DFT results

Crystal; Symmetry; System; Method; Remark; Result; expt.
Ga4 Mg4 Sm3; Immm; -; DFT (r2SCAN); -; E_f -0.52 eV per atom; -
chalcopyrite In0.5Ga0.5P; I-42d; -; HSE06+D3; -; "high-frequency dielectric constant ε_∞ 8.89; frequency of the softest optical mode at the Brillouin-zone center 81 cm⁻¹; ω_max(Γ) with LO–TO splitting 408 cm⁻¹"; -
In2TeO6; P321; -; hybrid DFT (HSE06); without LO-TO splitting; ω_max(Γ) 790 cm⁻¹; -
CaTiN2; R-3m; -; DFT (r2SCAN); -; magnetic moment 0.00 μB/atom; -
Ti5Ga3O; P63/mcm; -; DFT-PBEsol; -; "calculated density 6.08 g/cc; signed distance to the hull of all other phases (positive above) -12 meV per atom; DOS at E_F 0.65 per eV per atom"; -
(1 0 0) Au1 Tl8 surface; I4/mmm; -; DFT-PBEsol; -; E_vac − E_F 3.68 eV; -
C3 Hf4 In1; P63/mmc; -; DFT (r2SCAN); -; "shear modulus G 132 GPa; Young modulus 316 GPa"; -
Mg2 Nb2 O7; C2/m; -; DFT (r2SCAN); -; "high-frequency dielectric constant ε_∞ 3.51; frequency of the softest optical mode at the Brillouin-zone center 5 cm⁻¹; ω_max(Γ) with LO–TO splitting 1011 cm⁻¹"; -
As2 Cu4 Sr1; R-3m; start: PBEsol; G₀W₀@PBEsol; -; "G0W0/PBEsol hot-electron lifetime at 2 eV 9.9 fs; hot-electron inelastic scattering length at 2 eV by G0W0 starting from PBEsol 6.0 nm; quasihole lifetime at 2 eV from one-shot GW on top of PBEsol 10.0 fs; PBEsol+G₀W₀ inelastic mean free path (IMFP) of 2 eV holes 2.0 nm; hot-electron inelastic scattering length at 5 eV by G0W0 starting from PBEsol 1.7 nm"; -
lithium orthotitanate; Cmcm; -; HSE06, of the electrons alone, at long wavelengths; -; "linear birefringence 0.050; real part of the refractive index 1.729"; -
Co4 Ge1 Mn3; R-3m; -; DFT-PBEsol; -; "electrical resistivity due to phonon scattering at 300 K along the least resistive direction 31.12 micro-ohm cm; average transport spin polarization P (phonon scattering only) 100 %; magnitude of the mean phonon-limited current spin polarization 100 %; phonon-limited current spin polarization P, maximized over direction 100 %"; -
S2 Sc2 Te1; Fddd; temperature: 300; Boltzmann equation in r2SCAN; -; "average lattice thermal conductivity at 300 K from the Boltzmann transport equation with r2SCAN 4.36 W/m·K; smallest eigenvalue of the κ_L tensor at 300 K (r2SCAN-BTE) 3.38 W/m·K; anisotropy factor κ_lat(max)/κ_lat(min) at T = 300 K from the BTE with the r2SCAN meta-GGA 1.45; mean phonon Γ/ω (r2SCAN, 300 K) 1.6 %; coherence fraction κ_C/(κ_P + κ_C) at 300 K from r2SCAN BTE calculations 6.63 %"; -
(10-13) Ga1 N1 V2 surface; P63/mmc; -; DFT (r2SCAN); -; γ_surf 1.98 J m⁻²; -
2H-gallium(II) sulfide; -; -; optB86b-vdW; -; volume per atom 21.9 Å³/atom; volume 21.57 Å³/atom (diffraction)
O1 Si1 Zr3; Cmcm; -; DFT (r2SCAN); -; calculated energy band gap 0.00 eV; -
S1 Se2 Zn3; Cc; -; hybrid DFT (HSE06); -; calculated energy band gap 2.68 eV; -
Ag2 S4 Si1 Zn1; I-4; -; HSE06+D3; -; volume per atom 20.1 Å³/atom; -
(10-10) Pt2 Si3 surface; P63/mmc; -; DFT (r2SCAN); -; γ_surf 1.13 J m⁻²; -
Ir1 La1 O4; P21/c; -; DFT (r2SCAN); -; volume per atom 13.3 Å³/atom; -
stannite-type CZGS; -; -; an optimally tuned hybrid with spin-orbit coupling; -; calculated energy band gap 1.79 eV; band gap 2.25 eV (stannite, 300 K, direct)
Pb3 Te1 Zr5; P63/mcm; -; DFT (r2SCAN); -; incompressibility 102 GPa; -
Mo1 O12 Te3 Y2; Pnma; -; hybrid DFT (HSE06); -; calculated smallest direct band-gap energy E_g,dir 4.09 eV; -
(1 1 -3) lead scandium antimonate surface; C2/c; -; DFT (r2SCAN); -; γ_surf 1.00 J m⁻²; -
Cu2ZnSiSe2S2; C2; -; HSE06 with spin-orbit coupling where it matters, over all directions; -; electron effective mass m* 0.22 m₀; -
Pr1 Tl2; Cmmm; -; r2SCAN, Reuss's bound at 300 K; -; B_R (300 K, r2SCAN) 47.1 GPa; -
Au3 Ca2 Ga2; Cmcm; wavelength: 555, thickness: 200; PBEsol, for the best-conducting or the mean polarisation; above a zero of ε1 at 2.26 eV that is too damped to count; lowest plasmon energy for the most conductive or the average polarisation 11.87 eV; -
Ba1 O6 Sn1 Sr1 Zr1; F-43m; -; G₀W₀@r2SCAN; -; "G0W0 Fermi surface complexity factor for electrons 1; electron effective mass m* from single-shot GW along the axis of smallest mass 0.35 m₀; largest principal electron effective mass (G₀W₀) 0.35 m₀; assured G₀W₀ conduction-band complexity factor 1; assured electron DOS mass m_de from one-shot GW 0.34 m₀"; -
In1 Te8 Zr4; P-3m1; -; DFT (r2SCAN); -; "calculated density 5.27 g/cc; signed distance to the hull of all other phases (positive above) 22 meV per atom; cohesive energy 4.30 eV per atom; DOS at E_F 0.38 per eV per atom"; -
O4 Zn2 Zr1; C2/m; -; hybrid DFT (HSE06); -; "calculated smallest direct band-gap energy E_g,dir 4.70 eV; calculated band gap including spin-orbit coupling 4.70 eV"; -
Ag1 Cd2 In1 S4; Pmn21; -; hybrid DFT (HSE06); -; calculated smallest direct band-gap energy E_g,dir 1.87 eV; -
Ca1 In3 La2; P-3m1; -; DFT (r2SCAN); -; "calculated density 6.07 g/cc; signed distance to the hull of all other phases (positive above) 10 meV per atom; cohesive energy 3.48 eV per atom; DOS at E_F 0.57 per eV per atom"; -
Au1 Co1 O2; P63/mmc; -; DFT (r2SCAN); -; "calculated density 10.92 g/cc; signed distance to the hull of all other phases (positive above) -69 meV per atom; cohesive energy 4.38 eV per atom"; -